DFT results

Formula & Case & Method & Theoretical band gap [eV] & lab value \\
\hline
CuPt-type In$_{0.5}$Al$_{0.5}$P & under 1.5 GPa pressure & RS-DDH & 1.95 & In0.5Al0.5P (zincblende random alloy, F-43m): smallest direct gap 2.6 eV (film, low-temperature optical absorption) \\